DFT-r2SCAN gives tetragonal Nb2Mo5 [#139] (uniaxially strained by +1.6% along [110]) a mean atomic volume of 16.3 Å³/atom.
Experimentally, In2S3 (R-3c) has a volume of 21.83 Å³/atom (diffraction). PET-MAD-S 1.6+D3(BJ) (machine-learned potential) predicts that rhombohedral diindium trisulfide [#166] has a mean atomic volume of 24.2 Å³/atom.